DFT results

rhombohedral ZnSnO$_3$ (R32) was studied in HSE06@PBE, where its calculated band gap equals 2.99 eV. In the lab, ZnSnO3 (R-3) shows a band gap of 3.7 eV (powder, optical absorption).
Within EAM (force field), tetragonal Fe$_5$Pd$_4$Pt (P4/mmm) (remark: without LO-TO splitting) is found to have a top optical phonon of 242 cm⁻¹.